First-principles data

r2SCAN meta-GGA gives Pt3Sn in Pmmn (NM calculation) a volume of 16 Å³ per atom. In experiments on Pt3Sn (Pm-3m), the volume is 16.00 Å³/atom (diffraction).